At the rev-vdW-DF2 level, Sc2GeSb2Te7 (P-3m1) shows an enthalpy of formation of -0.6 eV per atom.
At the DFT-PBE level, TiOS (F-43m) (remark: doubtful: the gap is so narrow that the bands may be crossed or inverted) shows a calculated lowest direct band-gap energy E_dir of 0.640 eV.
According to rigid-ion Morse (force field), tetragonal MgSc2O4 (magnesium scandium oxide) (I4/mmm) has a mean atomic volume of 12 Å^3/atom.
According to DFT-PBEsol, rhombohedral Zr3Mo2N5 (zirconium molybdenum nitride) (R-3m) (-0.5% isotropic strain within the (0001) plane) has a lattice parameter a of 3.152 angstrom, a lattice parameter c of 38.07 angstrom, a mass density of 8.147 g/cc, an average nearest-neighbour interatomic distance of 2.209 angstrom, a shortest center-to-vertex distance in the Mo coordination polyhedron of 2.189 angstrom and a first-shell Mo bond distance (max.) of 2.190 angstrom.
According to DFT-PBE, MnPd2Sb (P4/mmm) (no spin) has a lattice parameter a of 3.876 angstrom, a lattice parameter c of 4.140 angstrom, a mass density of 10.40 g/cc and an average nearest-neighbour interatomic distance of 2.741 angstrom.
At the DFT-PBEsol level, Au2AgSn3 (R-3c) (on the lattice of Au2CuSn3) shows a density of states within about 0.4 eV of the Fermi energy of 0.344 states/eV per atom.
According to DFT-PBE, CdGe2SnTe5 (P3m1) has a density of states within about 0.2 eV of the Fermi energy of 0.589 states/eV per atom.
According to HSE06@PBE, RbGaO2 (Fd-3m) (at 5 GPa) has a calculated band gap of 4.6 eV.
According to r2SCAN+D4, trigonal CaMg2Sb2 (calcium magnesium antimonide) (P-3m1) has a Debye temperature from elastic constants of 301.3 K.
When In5P3As2 (alloy, F-43m) is measured, the band gap is 0.93 eV (film, 4 K, photoluminescence). At the DFT-PBEsol level, rhombohedral In5P3As2 (R3m) (remark: doubtful: the gap is so narrow that the bands may be crossed or inverted) shows a calculated lowest direct band-gap energy E_dir of 0.035 eV.
According to revTPSS, Sn2ZrTiO6 (P4mm) has an enthalpy of formation of -2.4 eV per atom.
According to MS2, tetragonal CoNi2Cu intermetallic (I-4m2) has a total magnetic moment per atom of 0.7 μ_B/atom.
At the PBE+D3(BJ) level, AsSbSe3 (R3m) shows a Hill shear modulus of 28.63 GPa, a Young's modulus (Voigt–Reuss–Hill average) of 70.37 GPa, a stiffness matrix element C11 of 104.2 GPa, a stiffness matrix element C12 of 26.87 GPa and a stiffness matrix element C13 of 25.84 GPa.
According to DFT-PBEsol, KH2PO3S (Cm) (-0.5% biaxial strain in the (010) plane) has a lowest optical phonon frequency at Γ (imaginary shown as negative) of 84.96 cm-1, an average high-frequency dielectric constant of 2.810 and an isotropically averaged refractive index n(λ → ∞) of 1.676.
At the HSE06@PBE level, orthorhombic Ge3N2O3 (Cmc2_1) shows a calculated band gap of 2.7 eV.
At the DFT (LDA) level, trigonal titanium disulfide (P-3m1) (-1.5% isotropic strain within the (0001) plane) shows a density of states within about 0.2 eV of the Fermi energy of 0.229 states/eV per atom, an average electron speed at the Fermi level of 3.953 10⁵ m/s, an elastic strain energy of 4.684 meV/atom and a direction-averaged in-plane stress σ_ip (positive for tension) of -2.827 GPa.
At the DFT-PBEsol level, orthorhombic MgGe2O5 (Cmcm) (at 5 GPa) (remark: doubtful) shows a directionally averaged hole effective mass (harmonic mean) of 2.132 mₑ.
According to WC, orthorhombic Pt2GaSb (platinum gallium antimonide) (Pmn2_1) (-1.2% isotropic strain within the (001) plane) has a density of states within about 0.2 eV of the Fermi energy of 0.269 states/eV per atom, an elastic strain energy of 3.082 meV/atom and a direction-averaged in-plane stress σ_ip (positive for tension) of -2.350 GPa.
Experimentally, As (grey, trigonal, R-3m) has a density of 5.73 g/cm³ (298 K). According to PBE+D3(BJ), As (C2/m) has a mass density of 6.386 g/cc, an average nearest-neighbour interatomic distance of 2.688 angstrom, a lattice parameter a of 3.805 angstrom, a b-axis lattice constant of 3.796 angstrom, a lattice parameter c of 2.697 angstrom and a conventional unit cell angle β of 90.86 °.
According to DFT (r2SCAN), hexagonal TiMoN2 (titanium molybdenum nitride) (P6_3/mmc) has a density of states within about 0.2 eV of the Fermi energy of 0.581 states/eV per atom.
According to optB88-vdW, orthorhombic TaNb3C4 (tantalum niobium carbide) (Pmm2) has a calculated band gap of 0.0 eV.
At the DFT-PBEsol level, trigonal In4AlBN6 (P3m1) shows an enthalpy of formation of -0.1 eV per atom.
According to PBE+U, rhombohedral Na5Mn4FeO10 (sodium manganese iron oxide) (R-3m) has an enthalpy of formation of -1.9 eV per atom.
According to SevenNet-l3i5 (machine-learned potential), monoclinic NiCoB2 (nickel cobalt boride) (P2_1/m) has a mean atomic volume of 8 Å^3/atom.
According to DFT-PBEsol, Co5Pd3 (Pm) (-1% biaxial strain in the (100) plane) has a lattice parameter a of 4.541 angstrom, a b-axis lattice constant of 2.575 angstrom, a lattice parameter c of 8.217 angstrom, a mass density of 10.61 g/cc, an average nearest-neighbour interatomic distance of 2.450 angstrom and a shortest center-to-vertex distance in the Pd coordination polyhedron of 2.508 angstrom.
At the SCAN level, Zr2SSe3 (P-3m1) shows a directionally averaged hole effective mass (harmonic mean) of 0.296 mₑ.
According to rev-vdW-DF2, orthorhombic SbBN2 (Pmmn) (at 4.5 GPa) has a mean atomic volume of 11 Å^3/atom.
At the PBE+D3(BJ) level, tetragonal titanium tetrafluoride (I4/mmm) (remark: doubtful) shows a mean atomic volume of 13 Å^3/atom.
According to DFT-PBEsol, tetragonal Ca2MnFeSi2 (calcium manganese iron silicide) (P-4m2) (shear strain of +4.5% between the [001] and [100] directions) has a calculated band gap of 0.0 eV.
At the MACE-MPA-0 (machine-learned potential) level, ScInN2 (P3m1) (+3.6% biaxial strain in the (0001) plane) shows a mean atomic volume of 15 Å^3/atom.
According to DFT (r2SCAN), hexagonal Mn2AlP3 (manganese aluminum phosphide) (P-6m2) (at 9 GPa) has a calculated band gap of 0.0 eV.
At the SevenNet-l3i5+D3(BJ) (machine-learned potential) level, CdHgSe2 (P-4m2) (-1% biaxial strain in the (001) plane) shows an elastic strain energy of 0.596 meV/atom and a direction-averaged in-plane stress σ_ip (positive for tension) of -0.328 GPa.